Computed values

[DFT (LDA)] Li2SiO3 (Cmc21), ε_biax = -2.4% in the (001) plane: calculated minimum direct band gap = 5.697 eV
[PBE+D3(BJ)] MgZn3O4 (C2/m): calculated minimum direct band gap = 1.902 eV [experiment: MgZn3O4 (alloy, P63mc): band gap = 3.83 eV (film, optical absorption)]
[HSEsol] ZrGe2O6 (C222), on the lattice of TiGe2O6: calculated minimum direct band gap = 5.969 eV
[HSE06@PBE] Li16TaNbP8O (R3), ε_biax = +1% in the (0001) plane: calculated minimum direct band gap = 2.594 eV
[DFT-PBEsol] MgZn3Se2Te2 (P3m1), ε_biax = +0.8% in the (0001) plane: calculated minimum direct band gap = 0.706 eV
[GW (G0W0@PBE)] NaBeSb (P63/mmc): calculated minimum direct band gap = 2.157 eV
[DFT (r2SCAN)] LiBiCl6 (R-3), +2% uniaxial strain along [0001]: calculated minimum direct band gap = 1.044 eV
[HSEsol] Lu4Ti3O12 (R-3), at 4 GPa: calculated minimum direct band gap = 4.178 eV
[DFT (LDA)] PbZrN2 (P3m1), at 6 GPa: calculated minimum direct band gap = 0.432 eV
[HSE06@PBE] SnSSe (R3m): calculated minimum direct band gap = 1.361 eV
[HSE06@PBE] Ga3AlAs4 (I-42m), +1% biaxial strain in the (100) plane: calculated minimum direct band gap = 1.425 eV [experiment: Ga0.75Al0.25As (alloy, F-43m): band gap = 1.81 eV (film, 300 K, direct, reflectivity)]
[HSE06@PBE] Ga5AlAs6 (P3m1), same cell size and shape as Ga5AlP6: calculated minimum direct band gap = 1.752 eV
[DFT (LDA)] GeSi3 (R3m), +2% biaxial strain in the (0001) plane: calculated minimum direct band gap = 0.745 eV
[DFT-PBE] wurtzite SiC, initial structure: wurtzite: calculated minimum direct band gap = 3.942 eV [experiment: SiC (3C, F-43m): smallest direct gap = 6.0 eV (298 K)]
[HSE06@PBE] zinc-blende AlP (F-43m), +3% biaxial strain in the (111) plane, other dimensions held: calculated minimum direct band gap = 3.418 eV [experiment: unstrained AlP (F-43m): smallest direct gap = 3.62 eV (experimental value from Madelung's handbook)]
[GW (G0W0@PBE)] rhombohedral GeSe (R3m) (remark: doubtful: the step to a band edge, which was taken from another method's bands, may not hold here): calculated minimum direct band gap = 0.187 eV [experiment: GeSe (Pnma): smallest direct gap = 1.15 eV (single crystal, room-temperature absorption)]
[GW (G0W0@PBE)] CsCl-type CsBr: calculated minimum direct band gap = 6.500 eV [experiment: band gap = 7.3 eV]
[HSE06@PBE] Li2TaNbO6 (R3), ε_biax = +2% in the (0001) plane: calculated minimum direct band gap = 5.413 eV
[HSE06@PBE] Sr2ZrSnO6 (P4/mmm): calculated minimum direct band gap = 4.790 eV
[DFT (LDA)] Hf2S3Se (P3m1): calculated minimum direct band gap = 1.228 eV
[hybrid DFT (HSE06)] Sc2InN3 (P-3m1): calculated minimum direct band gap = 3.348 eV
[DFT-PBE] MgSnO2 (P4mm): calculated minimum direct band gap = 1.827 eV
[HSE06@PBE] Hf2GeSiO8 (Cmmm): calculated minimum direct band gap = 3.464 eV
[DFT-PBE] Sr2BiNbO6 (Pmm2), at 8 GPa: calculated minimum direct band gap = 1.085 eV
[HSE03] MnSb2Se4 (C2/m), AFM stacking of FM (001) layers: calculated minimum direct band gap = 1.171 eV, largest atomic spin magnetic moment = 4.476 μ_B
[GW (G0W0@PBE)] wurtzite GaN (P63mc), -1% biaxial strain in the (0001) plane: calculated minimum direct band gap = 3.202 eV [experiment: unstrained GaN (wurtzite, P63mc): band gap = 3.4 eV (optical)]
[HSE06@PBE] 1T-HfSe2: calculated minimum direct band gap = 2.281 eV [experiment: smallest direct gap = 2.02 eV (1T, reflectivity)]
[hybrid DFT (HSE06)] NaScO2 (I41/amd), at 3 GPa: calculated minimum direct band gap = 5.331 eV
[DFT-PBEsol] RuSi (P213), same cell size and shape as NiSi: calculated minimum direct band gap = 0.281 eV [experiment: unstrained RuSi (P213): band gap = 0.26 eV (electrical transport)]
[HSE06@PBE] Pb6Zn2S3Se5 (Pm): calculated minimum direct band gap = 1.077 eV
[HSE06@PBE] SrHfO3 (R3m): calculated minimum direct band gap = 5.913 eV [experiment: SrHfO3 (Pnma): band gap = 6.1 eV (film, spectroscopic ellipsometry)]
[HSE06@PBE] scheelite-type AgReO4: calculated minimum direct band gap = 4.319 eV